Calculations on the hexagonal InGa$_{3}$Sb$_{3}$As(10$\bar{1}$0) surface (P6$_{3}$mc) with r2SCAN yield a surface energy of 0.41 J/m². With r2SCAN, we obtain for rhombohedral Ir$_{2}$Te$_{3}$ (R$\bar{3}$c) a density of 10.93 g/cm³, an energy above competing phases of 55 meV/atom, a cohesive energy of 4.47 eV/atom and a states at Fermi level of 0.05 per eV per atom. With r2SCAN, we obtain for Ta4PtC3 (P63/mmc) a magnetic moment of 0.00 μB per atom. Calculations on orthorhombic Y$_{2}$Cu$_{5}$Be$_{2}$Al$_{3}$ (Pmmn) with r2SCAN yield a density of 5.56 g/cm³, an energy above competing phases of 10 meV/atom, a cohesive energy of 4.22 eV/atom and a states at Fermi level of 0.37 per eV per atom. Calculations on W3Al (P4/nmm) with PBEsol yield a calculated band gap of 0.00 eV. Calculations on tetragonal Ni$_{4}$Th$_{3}$O$_{4}$ (I4/mmm) with r2SCAN (remark: the magnetic order is undecided) yield a magnetic moment of 0.06 μB per atom. With r2SCAN, we obtain for orthorhombic CaNb$_{2}$O$_{4}$ (Pnma) a bulk modulus of 181 GPa. Calculations on triclinic PbCu$_{16}$Be$_{7}$Ge$_{7}$SiTe$_{32}$ (P1) with Slack's formula on r²SCAN's elastic constants yield a lattice thermal conductivity at 300 K by Slack's formula of 0.9 W/(m K). With r2SCAN, we obtain for triclinic LaLuB$_{2}$O$_{6}$ (P$\bar{1}$) a formation energy of -3.31 eV per atom. With HSE06, we obtain for tetragonal Mg$_{3}$Zn$_{2}$O$_{5}$ (I4/mmm) a calculated band gap of 4.00 eV. Calculations on the orthorhombic BiCu$_{2}$SbSe$_{2}$S$_{2}$(100) surface (Pmn2$_{1}$) with r²SCAN+D4 yield a surface energy of 0.39 J/m². With DD-RSH-CAM with spin-orbit coupling, we obtain for CaBi2O(BO3)2 (Pnma) a calculated excess of the least direct gap over the band gap by DD-RSH-CAM of 0.00 eV. Calculations on CsBaAu3 (Cmcm) with PBEsol yield a volume of 30.9 Å³ per atom. Calculations on the rhombohedral BSe(0001) surface (R$\bar{3}$m) with r²SCAN+rVV10 yield a semilocal ionisation energy of 4.76 eV and a semilocal electron affinity of 2.92 eV. With r²SCAN+rVV10, we obtain for Cs2TlBr5 (Pnma) a density of 4.83 g/cm³, an energy above competing phases of 5 meV/atom and a cohesive energy of 2.80 eV/atom. Calculations on rhombohedral Sb(SeO$_{3}$)F$_{3}$ (R$\bar{3}$m) with vdW-DF-cx yield a magnetic moment of 0.00 μB per atom. Calculations on AlF3 (Cmcm) with HSE06 yield a calculated band gap of 10.26 eV. In the lab, AlF3 (R-3c) shows a band gap of 11.0 eV (approximate value). Calculations on tetragonal Sc$_{2}$GeSe (P4/nmm) with r2SCAN yield a shear modulus of 42 GPa and a Young's modulus of 107 GPa. Calculations on the (110) surface of α-WB (I41/amd) with PBEsol yield a work function of 4.83 eV. Calculations on triclinic MoP$_{2}$S (P$\bar{1}$) with r2SCAN yield a bulk modulus of 80 GPa. Calculations on MgAl2CS2 (P-3m1) with r²SCAN+rVV10 yield a bulk modulus of 108 GPa. Calculations on the orthorhombic IrPO$_{4}$(112) surface (Cmcm) with r2SCAN yield a surface energy of 1.46 J/m². With r²SCAN+rVV10, we obtain for monoclinic In$_{3}$SbSe$_{3}$ (Pm) a formation energy of -0.55 eV per atom. With r2SCAN, we obtain for the trigonal Ga$_{2}$ZrSe$_{4}$(0001) surface (P3m1) a surface energy of 0.03 J/m². Calculations on orthorhombic FeCo$_{4}$Ni$_{5}$ (Cmmm) with r2SCAN yield a volume of 10.8 Å³ per atom. Calculations on monoclinic UHf$_{23}$CO$_{23}$N$_{16}$ (Pm) with r²SCANh yield a volume of 14.0 Å³ per atom. With r2SCAN, we obtain for the (101) surface of Cr2NbO6 (P42/mnm) a work function of 6.29 eV. With HSE06, we obtain for orthorhombic SmAgS$_{2}$ (Pnma) (remark: without spin-orbit coupling) a complexity factor of the holes in HSE06 of 1.1, a hole mass in HSE06, in the lightest direction of 0.55 mₑ, a hole mass in HSE06, in the heaviest direction of 1.88 mₑ, a least vertical distance from the holes' band to the next, near its edge, in HSE06 of 0.07 eV, an assured complexity factor of the holes in HSE06 of 1.1 and an assured density-of-states mass of the holes in HSE06 of 0.89 mₑ. Calculations on the orthorhombic La$_{3}$InTe$_{2}$(010) surface (Immm) with r²SCAN+rVV10 yield a work function of 3.32 eV. With rev-vdW-DF2, we obtain for Bi2Te2S (P-3m1) a volume of 32.3 Å³ per atom. Measurements on Bi2Te2S (R-3m) find a volume of 32.48 Å³/atom (diffraction). With a learned potential, on a structure that the potential relaxed and DFT didn't, we obtain for monoclinic BaLa$_{4}$Ce$_{4}$N$_{10}$ (P2/m) a volume by a learned potential, on a structure that it relaxed and DFT didn't of 18.51 Å³ per atom, a formation energy by a learned potential, on a structure that it relaxed and DFT didn't of -1.349 eV per atom and an energy above rivals by a learned potential, on a structure that it relaxed and DFT didn't of 60 meV per atom. With r2SCAN, we obtain for monoclinic Y$_{7}$Cr$_{8}$O$_{24}$ (Cm) a shear modulus of 99 GPa and a Young's modulus of 254 GPa.